According to vdW-DF3-opt2, BaGaSrZn (R3m) has a theoretical Eg of 0.00 eV.
At the LDA level, Cl₆LaRb₃ (R3̄) shows a theoretical Eg of 5.04 eV.
According to HSE06, As₄GeHgMgSi (I4̄) has a theoretical Eg of 1.06 eV.
According to DD-RSH-CAM, Ag₂HfLiNaS₄ (P4̄2m) has a theoretical Eg of 3.75 eV.
At the rMS-RPBEl level, Mg2Pb3 (R-3m) (+3.6% shear strain between [0001] and [11-20]) shows a theoretical Eg of 0.00 eV.
At the r2SCANh level, NaCl-type baria shows a theoretical Eg of 3.13 eV. Experiment gives it a band gap of 3.8 eV.
At the HSE06 level, Cu₂La₄O (I4/mmm) shows a theoretical Eg of 0.00 eV.
At the HSE06 level, As₂BaO₈Zr (C2/m) shows a theoretical Eg of 5.81 eV.
According to rSCAN, α-MoO3 (Pnma) has a theoretical Eg of 2.31 eV. In the lab, MoO3 (Pnma) shows a band gap of 3.2 eV (orthorhombic alpha-MoO3).
At the TASK level, AgGeO₄Sc (I4̄) shows a theoretical Eg of 3.47 eV.
At the PBEsol level, VRu2Zn (P4/mmm) (at 12 GPa) shows a theoretical Eg of 0.00 eV.
At the evGW@r2SCAN level, InPS₃Se (P1) ([001] axis strained uniaxially by -1.5%) shows a theoretical Eg of 3.83 eV.
According to evGW0@r2SCAN, AlAsIn₃P₂Sb (P1) has a theoretical Eg of 1.30 eV.
At the SCAN+rVV10 level, BaLi₂Se₂ (I4/mmm) shows a theoretical Eg of 2.08 eV.
According to r²SCAN, YGaAl2N4 (Pmm2) (+3.6% uniaxial strain along [010]) has a theoretical Eg of 2.50 eV.
According to r²SCAN, Br₄Cu₂KLi (I222) ([010] axis strained uniaxially by +1%) has a theoretical Eg of 2.34 eV.